tetragonal Ir-Pt-Al compound Ir3Pt2Al5 (P4/mmm), biaxially strained by +2% in the (001) plane / SCAN / calculated band gap: 0.00 eV
Ba2BiTaO6 (C2/m), +3% biaxial strain in the (010) plane / DFT (PBEsol) / cell volume per atom: 16.1 Å³/atom
moganite (SiO2) (C2/c), +0.8% biaxial strain in the (010) plane / non-SCC DFTB (tight binding) / total energy per atom referenced to zero strain: 0.286 meV atom⁻¹ / average in-plane stress (tensile positive): 0.436 GPa
Co2Pt4AuCu (P4mm) / hybrid DFT (HSE06) / magnetic moment per atom: 0.69 μB per atom
tetragonal molybdenum nitride Mo4N3 (I4/mmm), lattice fixed to that of Ti4N3 / PBEsol+DMFT / calculated band gap: 0.00 eV
orthorhombic Ta-Pb compound TaPb2 (Fddd), +1% strain applied along the [010] axis / PET-OMat-S (machine-learned potential) / cell volume per atom: 24.8 Å³/atom
monoclinic C2H6Hg (P2_1/c), shear strain of +2.25% between the [001] and [010] directions / r2SCAN+D3(BJ)-ATM / total energy per atom referenced to zero strain: 0.138 meV atom⁻¹ / shearing stress (τ): 0.136 GPa
hexagonal cesium gadolinium sulfide CsGdS2 (P6_3/mmc) / DFT (r2SCAN) / cell volume per atom: 29.8 Å³/atom; vs experiment: volume = 29.35 Å³/atom (293 K, diffraction)
CSe2 (Pnma), at 4 GPa / r2SCAN+D3(BJ) / calculated direct band gap: 1.575 eV
orthorhombic Fe-Pd-Ni compound Fe5PdNi6 (Cmmm), -4.5% strain applied along the [100] axis / EAM (force field) / cell volume per atom: 11.6 Å³/atom
monoclinic C6H6BrN (P2_1/m), under 3 GPa / r2SCAN+D3(BJ) (remark: doubtful: two programs disagree under rVV10) / electron band mass: 2.76 mₑ
trigonal ZrPt3Se6Te2 (P3m1) / hybrid DFT (HSE06) / calculated band gap: 0.00 eV